Simulation summary

Crystal & Symmetry & measured & Theory & Volume [Å³/atom] \\
\hline
orthorhombic Sb2Se3 & Pnma & volume 26.92 Å³/atom (diffraction) & r²SCAN+rVV10 & 27.9 \\
V4Ni5 & I4/mmm & - & r2SCAN meta-GGA & 11.6 \\
Al2 Ru1 & I4/mmm, No. 139 & - & r2SCAN meta-GGA & 13.7 \\
Mg2 Ni1 Sc1 & I4/mmm, No. 139 & - & r2SCAN meta-GGA & 18.8 \\